r²SCAN predicts that monoclinic LiZr4Zn7 in P2/m, no. 10 has a density of 6.90 g/cm³, an energy relative to competing phases of 24 meV/atom, an atomization energy per atom of 3.20 eV per atom and a D(EF) of 0.36 per eV per atom. r²SCAN predicts that orthorhombic BaWS4 in Pnma, no. 62 has a magnetic moment per atom of 0.00 μ_B/atom. r²SCAN gives Sc7TiV7O28(CO4) in Fmm2 a volume per atom of 11.3 A^3/atom. r²SCAN predicts that the (20-1) facet of B-type scandium oxide has a surface energy γ of 0.84 J m-2. r²SCAN predicts that orthorhombic Fe2GaAlB2 in Pmm2, no. 25 has a density of 5.94 g/cm³, an energy relative to competing phases of 125 meV/atom, an atomization energy per atom of 4.83 eV per atom and a D(EF) of 0.33 per eV per atom. r²SCAN predicts that tetragonal W6Re8Os in P42/mnm, no. 136 has a volume per atom of 15.3 A^3/atom. r2SCAN+rVV10 gives trigonal Nb14C6NTe7Se7 in P321, no. 150 a density of 7.04 g/cm³, an energy relative to competing phases of 25 meV/atom, an atomization energy per atom of 6.00 eV per atom and a D(EF) of 0.32 per eV per atom. r2SCAN+rVV10 gives Sn2Se3 in C2/m a bulk elastic modulus of 42 GPa. r²SCAN predicts that the (121) facet of orthorhombic BaNi2P4 (no spin) has a surface energy γ of 0.65 J m-2. r2SCAN+U+rVV10 gives the (100) facet of monoclinic CaPbBi2Mn4Al2O16 in Pm, no. 6 a surface energy γ of 0.35 J m-2. r²SCAN predicts that a helium interstitial defect in trigonal HfAl4C4 in P-3m1, no. 164 (remark: in a cell of 27 atoms) has an interstitial helium binding energy of -1.90 eV and a partial atomic volume of a single added He atom of 3.1 Å³. r2SCAN+rVV10 predicts that trigonal ZnVReO7 in P-3, no. 147 has a computed energy gap of 2.55 eV. HSE06+D3 predicts that monoclinic AsP3S6 in P21/m, no. 11 has an enthalpy of formation of -0.17 eV per atom. RPBE gives the (210) facet of monoclinic HfTaSi2 in P21/m, no. 11 an adsorption energy of atomic nitrogen at the GGA-RPBE level of -0.83 eV. GGA-PBEsol predicts that MoSi2-type Au2Al has a modulus of rigidity of 31 GPa and an elastic modulus of 88 GPa. r2SCAN+U predicts that orthorhombic NiSeO4 (nickel selenate) in Cmcm, no. 63 has a magnetic moment per atom of 0.00 μ_B/atom. r²SCAN gives monoclinic Al2V4O13 in C2/m, no. 12 a percentage of total facet area from the dominant form in the equilibrium morphology of 76 %, an area-averaged γ of the equilibrium crystal shape (ECS) of 0.31 J m-2 and a ΔEf (5 nm particle) of -2.648 eV per atom. DD-RSH-CAM with spin-orbit coupling gives rhombohedral ScSbSe3 in R3m, no. 160 a computed energy gap of 1.04 eV. r²SCAN gives trigonal SnSi23 in P3m1, no. 156 a density of 2.56 g/cm³, an energy relative to competing phases of 28 meV/atom and an atomization energy per atom of 4.58 eV per atom. r2SCAN+rVV10 predicts that Na4Li3Ba8AgTe8F8 in Pmm2 has a density of 5.04 g/cm³, an energy relative to competing phases of 29 meV/atom and an atomization energy per atom of 4.32 eV per atom. Measurements on GeSe (Pnma) find a volume of 22.91 Å³/atom (diffraction). HSE06+D3 gives GeSe in R3m a volume per atom of 23.9 A^3/atom. r2SCAN+rVV10 predicts that monoclinic KBa7Fe4S16 in Pm, no. 6 has a density of 4.05 g/cm³, an atomization energy per atom of 4.57 eV per atom and a D(EF) of 0.118 per eV per atom. r²SCAN gives the (0001) facet of hexagonal Ti4C3F in P63/mmc, no. 194 a WF of 4.15 eV. r2SCAN with independent particles and HSE06's gap, at long wavelengths gives hexagonal KNbO2 in P63/mmc, no. 194 (gap: HSE06, wavelength: 589, thickness: 500) a n(0) (IPA) of 2.71 and an independent-particle birefringence Δn in the long-wavelength limit of 0.848. Experiment gives Cd (P63/mmc) a density of 8.65 g/cm³ (hexagonal, 298 K) and a cohesive energy of 1.17 eV per atom (hcp). r²SCAN predicts that hcp cadmium has a density of 8.44 g/cm³, an atomization energy per atom of 1.07 eV per atom and a D(EF) of 0.229 per eV per atom. r²SCAN predicts that orthorhombic PmNiSi2 in Cmcm, no. 63 has an average energy of a set of vacancies of 1.90 eV. HSE predicts that Ga4SnO8 in C2/m has a computed direct band gap of 4.10 eV, a density of 5.81 g/cm³ and an energy relative to competing phases of 2 meV/atom. r²SCAN gives cubic AgAl2 in Fm-3m, no. 225 an enthalpy of formation of 0.00 eV per atom. RPA, on RPBE's structures gives the (0001) facet of trigonal LiZr2O2N in P-3m1, no. 164 (sites: 1) an adsorption energy ΔE_ads of H at the random-phase approximation (RPA) level of 0.13 eV. r²SCAN gives Ba6V12O35(O2) in P1 a bulk elastic modulus of 54 GPa. r²SCAN gives a neutral oxygen vacancy in 3R-copper aluminum oxide a ΔM_tot per vacancy of 0.00 μ_B. r2SCAN+rVV10 gives Na2PtTe3 in C2/m a density of 6.33 g/cm³, an energy relative to competing phases of 104 meV/atom and an atomization energy per atom of 3.29 eV per atom.